DFT results

ZrCu2Al5 (I4/mmm, No. 139) was studied in r2SCAN with the coupling to phonons, where its Sommerfeld coefficient γ (r2SCAN, SOC-corrected where applicable) equals 5.69 mJ/(mol K²).
Within DFT-HSE06, MgZnO2 (P3m1, No. 156) (temperature: 300) is found to have a BTE-predicted c-direction phonon thermal conductivity κph at 300 K in HSE06 of 38.19 W/(m K).
Cu2MgSnTe4 (I-42m, No. 121) (temperature: 300, mass of: Te, mass: 32.0) was studied in Boltzmann equation in r2SCAN, with Te's mass set to 32, where its Tr(κph)/3 at T = 300 K from the phonon Boltzmann equation at the r2SCAN level, with one atomic species assigned a different mass equals 6.90 W/(m K), its r2SCAN Boltzmann-transport lattice thermal conductivity κl along the best-conducting direction at 300 K after mass substitution on one element equals 7.23 W/(m K), its lowest directional κL at 300 K (r2SCAN, phonon BTE, mass of one element altered) equals 6.26 W/(m K), its lattice thermal conductivity anisotropy κ_max/κ_min at 300 K with one element's mass changed (BTE, r2SCAN) equals 1.15, its r2SCAN BTE isotope-pure κph at T = 300 K, averaged over directions, with one element assigned a different mass equals 7.07 W/(m K) and its average phonon linewidth-to-frequency ratio at 300 K from the r2SCAN Boltzmann transport equation with the mass of one element modified equals 1.83 %.
BiPtTe (P213) was studied in Eliashberg theory (on r2SCAN's linear response, with PBEsol's spin-orbit correction), where its product λ⟨ω²⟩ of EPC constant and mean square phonon frequency equals 59.8 meV² and its logarithmic average phonon frequency ω_log in r2SCAN, including any spin-orbit correction equals 9.2 meV.
Within DFT-r2SCAN, Nb6RhPd (Pm-3, No. 200) is found to have a formation energy of -0.24 eV/atom.
Within DFT-r2SCAN, Cr2AlB2 (Cmmm) is found to have a bulk modulus B of 206 GPa.
Within DFT-r2SCAN, LaIr (P6_3/mmc, No. 194) is found to have a width of the photon-energy interval showing hyperbolic behaviour of 0.00 eV, a metric chroma (C*) of 3, a CIELAB lightness of 74, an a* of -3, a CIELAB yellow-blue coordinate b* of 0.0 and a lowest plasma energy ħω_p over all polarisations of 3.18 eV.
Within DFT-PBEsol, Gd2NiAs2 (P6_3/mmc, No. 194) is found to have a bulk modulus B of 99 GPa.
strontium metatantalate (SrTa2O6) (Pnma, No. 62) was studied in DFT-r2SCAN, where its cell volume per atom equals 13.2 Å³ per atom. Experiment gives SrTa2O6 (Pnma) a volume of 13.12 Å³/atom (diffraction).
Ti3WN4 (Pm-3m) was studied in DFT-r2SCAN, where its shear modulus μ equals 172 GPa and its Young's modulus equals 438 GPa.
Within DFT-r2SCAN, Li2BaSiTe4 (I-42m) is found to have a formation energy of -1.06 eV/atom.
Within DFT-r2SCAN, KPd2Pb2(001) surface (I4/mmm, No. 139) is found to have a vacuum work function of 2.40 eV.
Within Boltzmann equation in r2SCAN, Sc2OSe2 (Pnma, No. 62) (temperature: 300) is found to have a mean κ_lat at T = 300 K obtained by solving the phonon Boltzmann equation with r2SCAN force constants of 3.58 W/(m K), a minimum principal component of κph(300 K) from the BTE at the r²SCAN level of 1.86 W/(m K), a max-to-min anisotropy ratio of the phonon thermal conductivity at 300 K from r²SCAN BTE calculations of 3.33, a mean fractional phonon linewidth ⟨Γ/ω⟩ at T = 300 K from r²SCAN of 1.9 % and a proportion of the phonon thermal conductivity due to interband tunnelling at 300 K in r2SCAN of 7.25 %.
Y5Si3 (P6_3/mcm, No. 193) was studied in r2SCAN, for the best-conducting or the mean polarisation (remark: above a zero of ε1 at 0.47 eV that is too damped to count), where its energy ħω_pl of the lowest plasma resonance (highest-conductivity or mean polarisation) equals 14.18 eV.
Within DFT-r2SCAN, Li2CdSiTe4 (I-42m, No. 121) is found to have a magnetic moment per atom of 0.00 Bohr magnetons per atom.
Within DFT-r2SCAN, VIrBe4 (F-43m, No. 216) is found to have a transport spin polarization (negative if minority spins dominate) of 84 %, a smallest unscreened plasma frequency for any polarisation direction of 3.56 eV, an intraband plasma frequency maximised over crystal directions of 3.56 eV, a ρλ figure of merit of 12.6 10⁻¹⁶ Ω m², a minimum ρλ over the transport axes of 12.6 10⁻¹⁶ Ω m² and a (ρλ)_max (worst axis) of 12.6 10⁻¹⁶ Ω m².
La4Rh3Au (Pmm2, No. 25) was studied in DFT-r2SCAN, where its formation energy equals -0.80 eV/atom.
Within DFT-r2SCAN, perovskite LuGaO3(100) surface (Pnma, No. 62) is found to have a γ_surf of 1.61 J/m².
Within DFT-r2SCAN, Er2Rh12Ge7 (P-6) is found to have a bulk modulus B of 187 GPa.
Within DFT-r2SCAN, Nd2Zn2Ga3 (Cmcm) is found to have a line resistivity at 8 nm linewidth and 300 K (square cross-section, r2SCAN with any spin-orbit coupling correction) of 48.3 micro-ohm cm, a r2SCAN Drude scattering time τ of electrons at 300 K, including any SOC correction of 10.9 fs, a r2SCAN Ziman electron-phonon resistivity at 77 K, SOC-corrected where applicable of 10.12 micro-ohm cm, a Drude plasma frequency from r2SCAN, SOC-corrected where applicable of 2.87 eV, a d ln ρe-ph/dT at T = 300 K (r2SCAN, SOC-corrected where applicable) of 0.350 % per K and a ratio of worst-direction to best-direction resistivity in r2SCAN, after any SOC correction of 3.43.
Cu2TiSe3 (C2/m, No. 12) was studied in DFT-r2SCAN, where its magnetic moment per atom equals 0.00 Bohr magnetons per atom.
CdZn2S3 (Fdd2, No. 43) was studied in r2SCANh, where its high-frequency dielectric constant equals 5.22, its lowest zone-centre optical mode frequency equals 48 1/cm and its highest zone-centre phonon wavenumber with the longitudinal-optical (LO) correction equals 341 1/cm.
holmium monosulfide (HoS) (Fm-3m, No. 225) was studied in anisotropic Eliashberg theory in PBEsol, where its critical temperature within the anisotropic Migdal–Eliashberg formalism equals 2.5 K.
Within r2SCAN+rVV10, SbTeS3 (P21/m) is found to have a cell volume per atom of 25.1 Å³ per atom.
Within DFT-r2SCAN, V3Ni (Pm-3n, No. 223) is found to have a shear modulus μ of 105 GPa and a Young's modulus of 269 GPa.
BaZn3Al2 (P6/mmm, No. 191) was studied in r2SCAN+rVV10, where its cell volume per atom equals 20.1 Å³ per atom.
LuYO2(O2) (Cm, No. 8) was studied in DFT-r2SCAN, where its formation energy equals -3.21 eV/atom.
Within r2SCAN+rVV10, Gd2SnI2 (R-3m, No. 166) is found to have a cell volume per atom of 35.8 Å³ per atom.
CsAlS2 (C2/c, No. 15) was studied in r2SCAN+rVV10, where its D_calc equals 3.09 g/cm3, its energy relative to the most stable decomposition products equals -75 meV atom⁻¹ and its atomisation energy per atom equals 4.23 eV/atom.
Within r2SCAN+U, Li2NiMn(PO4)2 (Pmc21) is found to have a D_calc of 3.66 g/cm3 and an energy relative to the most stable decomposition products of 5 meV atom⁻¹.
Ca2YO3 (Immm, No. 71) was studied in DFT-r2SCAN, where its cell volume per atom equals 13.7 Å³ per atom.
Zr5Si3B(21-30) surface (P6_3/mcm, No. 193) was studied in DFT-r2SCAN, where its γ_surf equals 2.00 J/m².